When nickeline (NiAs) (#194) is calculated with PET-OMat-S (machine-learned potential), the volume is 14.4 Å³/atom. Measurements on NiAs (P63/mmc) find a volume of 14.07 Å³/atom (diffraction).
We ran PET-MAD-S 1.6 (machine-learned potential) on monoclinic Hf₃Nb₃CN₅ (#10) and found that its volume is 11.4 Å³/atom.
When OII-HfO₂ (-2.25% biaxial strain in the (100) plane) is calculated with r²SCAN, the cell parameter a is 5.615 angstrom, the unit-cell parameter b is 3.225 angstrom, the c-axis lattice parameter is 6.294 angstrom, the density is 12.27 g/cc, the average nearest-neighbor distance is 2.105 angstrom and the shortest O–X distance (X in the first shell) is 2.077 angstrom. When unstrained HfO2 (tetragonal, P42/nmc) is measured, the density is 10 g/cm³ (high-temperature form).
When cubic MnAu (#221) (+1% uniaxial strain along [001]) is calculated with vdW-DF, the net spin moment is 0.00 μB per atom.
When SbTaC2 (R3m) is calculated with DFT-LDA, the softest optical mode frequency at q = 0 (negative if unstable) is 72.65 1/cm.
When bcc Sb is calculated with DFT-LDA, the aggregate shear-wave velocity V_S is 1.730 km s⁻¹ and the elastic Debye temperature θ_D is 195.5 K. Experiment gives Sb (R-3m) a transverse speed of sound of 1800 m/s (295 K) and a Debye temperature of 200 K (calorimetric, heat capacity Debye fit).
When AuBe (R-3m) is calculated with GGA-PBE (remark: doubtful: it includes the strain energy of another functional's geometry), the ΔE relative to P213 is 227.2 meV per atom.
We ran HSE06@PBE on monoclinic SnGe₂Si₃N₈ (#6) (+2.4% biaxial strain in the (010) plane, other dimensions held) and found that its calculated lowest direct bandgap is 3.240 eV.
When trigonal Zn₆SeSTe₄ (#143) is calculated with GGA-PBE, the electron effective mass m* is 0.10 m0.
When monoclinic SnGeSi₂O₈ (#5) (+2.4% biaxial strain in the (100) plane) is calculated with GGA-PBEsol, the directionally averaged hole effective mass (harmonic mean) is 3.630 m0.
We ran r²SCAN on orthorhombic Ir₇Pt (#65) (+2.4% biaxial strain in the (010) plane) and found that its d_max from Pt to its first coordination shell is 2.798 angstrom and its out-of-plane strain normal to (010) is -2.007 %.
We ran GGA-PBEsol on PdCo3 (Fm-3m) (remark: doubtful) and found that its DOS spin polarization near E_F is -75.56 %.
We ran HSE06@PBE on cubic perovskite CaZrO₃ and found that its calculated lowest direct bandgap is 5.655 eV.
We ran PET-OMat-S (machine-learned potential) on full-Heusler NbFe2Al (Fm-3m) and found that its volume is 13.0 Å³/atom.
We ran SevenNet-0 (machine-learned potential) on orthorhombic Rb₂AuCuO₄ (#38) and found that its volume is 21.4 Å³/atom.
When orthorhombic Ag₃In₃Sb₂ (#25) is calculated with GGA-PBE, the formation energy is 0.05 eV per atom.